Simulation summary

| Crystal | Space group | System | Functional | Remark | Result | lab value |
|---|---|---|---|---|---|---|
| stannite Cu2MnSnS4 | I-42m | +0.75% uniaxial strain along [100] | GGA-PBE | - | unit-cell parameter c 10.86 angstrom; mass density 4.296 g/cm³; mean nearest-neighbour distance 2.350 angstrom; minimum first-shell distance around Sn 2.480 angstrom; maximum first-shell bond length around tin 2.480 angstrom | unstrained Cu2MnSnS4 (tetragonal, I-42m): density = 4.343 g/cm³ (X-ray density); unstrained Cu2MnSnS4 (I-42m): a = 5.517, c = 10.806 Å (single crystal, 300 K, single-crystal neutron diffraction) |
| rutile tin dioxide | P4_2/mnm, #136 | -1% (001) biaxial strain | PBE0@PBE | - | theoretical direct gap E_g,dir 3.654 eV | unstrained SnO2 (P42/mnm): band gap = 3.6 eV (bulk) |
| ordered Sb2Se0.5Te2.5 | R-3m, #166 | - | PBE+D3(BJ) | - | volume per atom 30.5 Å3/atom | - |
| HgMnTe2 | P-4m2 | - | HSE03 | - | largest on-site spin moment 4.420 Bohr magnetons | - |
| BiSbS3 | - | 2D slab, under an in-plane biaxial strain of +1.5% | DFT-LDA | doubtful | directional harmonic mean hole mass ⟨1/m_h*⟩⁻¹ 1.117 m0 | - |
| VTaNb2N4 (vanadium tantalum niobium nitride) | P4/mmm, #123 | - | GGA-PBEsol | - | density of states within about 0.2 eV of the Fermi energy 0.557 states/eV per atom; spin polarization P close to the Fermi level 10.22 %; largest on-site spin moment 0.798 Bohr magnetons | - |
| RbVMnO6 (rubidium vanadium manganese oxide) | Imma, #74 | ε_biax = +2.25% in the (100) plane, all other strains zero | DFT-LDA | - | mean nearest-neighbour distance 1.947 angstrom; minimum first-shell distance around Mn 1.767 angstrom; maximum first-shell bond length around manganese 1.803 angstrom | - |
| BiSbTe3 | - | 2D slab | GGA-PBEsol | - | electron affinity (EA) 4.39 eV | - |
| Mg2SiO4 | P-3m1 | - | r²SCAN+D3(BJ) | - | volume per atom 10.3 Å3/atom | Mg2SiO4 (Pnma): volume = 10.34 Å³/atom (diffraction) |
| rutile-type vanadium(II) fluoride | - | -0.5% (001) biaxial strain | WC+U | - | largest on-site spin moment 2.473 Bohr magnetons | - |
| TaW3Mo2N6 (tantalum tungsten molybdenum nitride) | P3m1, #156 | +1.6% (0001) biaxial strain | DFT-LDA | - | theoretical bandgap energy 0.00 eV | - |
| MnZrO2Br2 | Pmm2, #25 | - | r²SCAN+rVV10 | doubtful: it includes the strain energy of another functional's geometry | enthalpy of formation -2.48 eV per atom | - |
| In3PAs2 | P3m1 | -1% uniaxial strain along [0001] | HSE | - | theoretical bandgap energy 0.26 eV | unstrained In3PAs2 (alloy, F-43m): band gap = 0.7 eV (0 K, transmission edge and photoluminescence) |
| SnSiC2 | P-4m2 | -1.6% uniaxial strain along [100] | GGA-PBE | - | directional harmonic mean hole mass ⟨1/m_h*⟩⁻¹ 0.376 m0; strain energy 3.564 meV/atom; uniaxial stress (tension positive) -5.262 GPa | - |
| vanadium dioxide (VO2) | - | 2D slab | WC | - | spin polarization P close to the Fermi level 99.50 % | - |
| InGaZnO4 | R3m | - | DFT-LDA | - | directional harmonic mean hole mass ⟨1/m_h*⟩⁻¹ 1.043 m0 | - |
| Mg3N (magnesium nitride) | P6_322, #182 | - | r²SCAN+rVV10 | - | density of states within about 0.2 eV of the Fermi energy 0.395 states/eV per atom | - |
| hcp cadmium | P6_3/mmc, #194 | +2% (0001) biaxial strain | DFT-LDA | - | volume per atom 20.2 Å3/atom | unstrained Cd (P63/mmc): volume = 21.59 Å³/atom (diffraction) |
| gallium nitride (GaN) | - | - | PET-OMat-S (machine-learned potential) | - | volume per atom 11.8 Å3/atom | volume = 11.52 Å³/atom (diffraction) |
| Ba2RuNbO6 (barium ruthenium niobium oxide) | Fm-3m, #225 | - | GGA-PBE | - | volume per atom 13.5 Å3/atom | - |
| ordered Ga0.5Al0.5As | P-4m2, #115 | -3% (001) biaxial strain | GGA-PBEsol | doubtful | low-frequency dielectric constant 13.3 | - |
| ZrPdSi2 (zirconium palladium silicide) | Pmn2_1, #31 | - | r²SCAN+rVV10 | - | density of states within about 0.2 eV of the Fermi energy 0.247 states/eV per atom | - |
| ordered Ge0.25Si0.75 | R3m, #160 | +1.5% (0001) biaxial strain | HSE06@PBE | - | theoretical direct gap E_g,dir 1.268 eV | - |
| intermetallic TiNb3Rh6Al2 | P-3m1, #164 | - | GGA-PBEsol | - | enthalpy of formation -0.61 eV per atom | - |
| double perovskite cesium silver indium bromide | Fm-3m, #225 | - | r²SCAN | - | length of lattice vector a 11.07 angstrom; mass density 4.744 g/cm³; mean nearest-neighbour distance 2.956 angstrom | a = 11 Å (cubic double perovskite, powder, XRD) |
| ordered In0.25Ga0.75S | P3m1, #156 | - | PET-MAD-S 1.6+D3(BJ) (machine-learned potential) | - | enthalpy of formation -0.80 eV per atom | - |
| WMoS3Se | P3m1, #156 | - | PBE+D3(BJ) | - | average electron effective mass 0.53 m0 | - |
| ordered MoS1.5Se0.5 | - | 2D slab, under an in-plane biaxial strain of -1.2% | r²SCAN | - | theoretical bandgap energy 1.83 eV | - |
| trigonal tellurium | P3_121, #152 | - | PET-OMat-S (machine-learned potential) | doubtful: it relaxed to a cell whose proportions differ from the given one's by over 8% | bulk modulus 24 GPa | bulk modulus = 23.3 GPa (298 K) |
| ordered Hf0.25Zr0.75Se2 | P-43m, #215 | - | GGA-PBEsol | - | volume per atom 23.1 Å3/atom | - |
| BiNbBr8 (bismuth niobium bromide) | C2/m, #12 | - | PBE+D3(BJ) | - | theoretical direct gap E_g,dir 0.401 eV | - |
| TiSnTaS6 (titanium tin tantalum sulfide) | - | 2D slab | GGA-PBEsol | - | density of states within about 0.2 eV of the Fermi energy 0.195 states/eV per atom | - |